Experiment gives AgCl (Fm-3m) a band gap of 3.25 eV. According to DFT-PBE, CsCl-type AgCl has a calculated band gap of 0.58 eV.

At the HSE06@PBE level, GeSi4C7 in P-6 (+0.75% shear strain between [11-20] and [1-100]) shows a calculated band gap of 0.78 eV.

According to DFT-PBEsol, ordered In0.6Al0.4As in Cm, #8 (ε_biax = -0.75% in the (001) plane) has a calculated band gap of 0.43 eV.

At the DFT-PBEsol level, CoPtSi2 in Pmc21 shows a calculated band gap of 0.00 eV.

At the PW91 level, GeNiPd3Si3 in Pm, #6 shows a calculated band gap of 0.00 eV.

Measurements on AlN (F-43m) find a band gap of 5.4 eV (zincblende, 0 K). At the GW (G0W0@PBE) level, AlN in F-43m, #216 shows a calculated band gap of 4.72 eV.

At the DFT-HSE06 level, ordered AgI0.75Cl0.25 in Pm-3m, #221 shows a calculated band gap of 1.53 eV.

Experimentally, MoSe1.5Te0.5 (alloy, P63/mmc) has an optical gap of 1.42 eV (1 layer, photoluminescence peak). At the DFT-HSE06 level, ordered MoSe1.5Te0.5 in P3m1, #156 (+2.4% axial strain along [11-20] at fixed cross-section) shows a calculated band gap of 0.98 eV.

Measurements on unstrained GeO2 (rutile, P42/mnm) find a band gap of 4.68 eV. At the DFT-PBE level, α-cristobalite GeO2 (ε_biax = -1.6% in the (001) plane) shows a calculated band gap of 3.15 eV.

According to HSE06@PBE, Si2GeO6 in C222 (-1% biaxial strain in the (010) plane) has a calculated band gap of 6.69 eV.

When SSeSn (alloy, P-3m1) is measured, the band gap is 1.59 eV (nanostructure, diffuse reflectance). According to rev-vdW-DF2, SSeSn in P-3m1, #164 (lattice fixed to that of MoSeS) has a calculated band gap of 0.00 eV.

Experimentally, unstrained NiWO4 (wolframite, P2/c) has a band gap of 2.97 eV. According to DFT-PBEsol, NiWO4 in P2/c (-3.6% uniaxial strain along [001], other dimensions held) has a calculated band gap of 0.22 eV.

At the DFT-PBE level, GaAlAsSb in P3m1 (+1.6% biaxial strain in the (0001) plane) (remark: doubtful: the gap is so narrow that the bands may be crossed or inverted) shows a calculated band gap of 0.06 eV.

At the GW (G0W0@PBEsol) level, ZrCoBi in F-43m (-1.5% uniaxial strain along [001]) shows a calculated band gap of 1.17 eV.

When O2Zr (cubic fluorite, Fm-3m) at ambient pressure is measured, the band gap is 5.8 eV (indirect). According to DFT-HSE06, cubic O2Zr in Fm-3m, #225 (under 8 GPa pressure) has a calculated band gap of 5.19 eV.

According to PBE0, Ba4Br4Ge in P-43m, #215 has a calculated band gap of 1.18 eV.

At the PBE0@PBE level, GeN8SiSn2Zn4 in P1, #1 (ε_biax = -1% in the (001) plane) shows a calculated band gap of 3.14 eV.

At the DFT (LDA) level, ordered Cd0.5Zn0.5Te in P3m1, #156 shows a calculated band gap of 0.77 eV.

As measured, unstrained CuCl (sphalerite, F-43m) has a band gap of 3.4 eV (4.2 K, direct). At the GW (G0W0@LDA) level, wurtzite CuCl in P63mc (-0.5% biaxial strain in the (0001) plane) shows a calculated band gap of 1.57 eV.

According to DFT-PBE, CaGa4O7 in C2/c, #15 (ε_biax = +2% in the (001) plane) has a calculated band gap of 2.40 eV.

At the GW (G0W0@PBE) level, SrSnBr4 in P4/nmm shows a calculated band gap of 3.75 eV.

According to DFT-PBEsol, AgNaCl2 in R-3m has a calculated band gap of 2.38 eV.

According to PBE0, Cd4KP3 in R-3m, #166 has a calculated band gap of 1.25 eV.

Measurements on YNbO4 (C2/c) at ambient pressure find a band gap of 4.4 eV (transmittance). According to GW (G0W0@PBE), YNbO4 in P-4m2 (at 4 GPa) has a calculated band gap of 2.75 eV.